Simulation summary

RPBE gives perovskite NiKF$_3$ (Pm-3m) a bulk modulus K of 62 GPa. In the lab, it shows a bulk modulus of 85.07 GPa (cubic perovskite, 298 K, adiabatic, from single-crystal elastic constants, ultrasonic pulse).
DFT (PBEsol) gives KTP-type RbTiO$_5$P a bulk modulus K of 85 GPa.
DFT (PBEsol) gives InVO4 (Cmcm) a bulk modulus K of 82 GPa. When it is measured, the bulk modulus is 69 GPa (powder, synchrotron X-ray diffraction in a diamond-anvil cell).
revPBE+D3 gives CoP$_3$ skutterudite a bulk modulus K of 170 GPa. Experiment gives it a bulk modulus of 152 GPa (skutterudite).
revTPSS gives alpha-As a bulk modulus K of 46 GPa. In experiments on it, the bulk modulus is 41.2 GPa (single crystal, single-crystal X-ray diffraction in helium at room temperature).
PBE0 predicts that beryl (Al$_2$Be$_3$Si$_6$O$_{18}$) has a bulk modulus K of 186 GPa. Experimentally, it has a bulk modulus of 170 GPa (beryl, single crystal, isothermal, single-crystal XRD compression).
PBE0 gives InN a bulk modulus K of 145 GPa. Experiment gives it a bulk modulus of 126 GPa (powder).
BLYP predicts that rock-salt BaO has a bulk modulus K of 64 GPa. Experiment gives it a bulk modulus of 66.2 GPa (6-coordinated).
LAK gives C16 NiZr$_2$ a bulk modulus K of 112 GPa. In the lab, it shows a bulk modulus of 119 GPa (CuAl2 (C16) type, extrapolated to 0 K).
BEEF-vdW gives wurtzite CdSe a bulk modulus K of 41 GPa. In the lab, it shows a bulk modulus of 53 GPa (wurtzite).
revTPSS predicts that CsCl-type AlNi has a bulk modulus K of 178 GPa. Measurements on it find a bulk modulus of 158 GPa.
AM05 gives AlB2-type CrB$_2$ a bulk modulus K of 280 GPa. In experiments on it, the bulk modulus is 230 GPa (powder, high-pressure X-ray diffraction).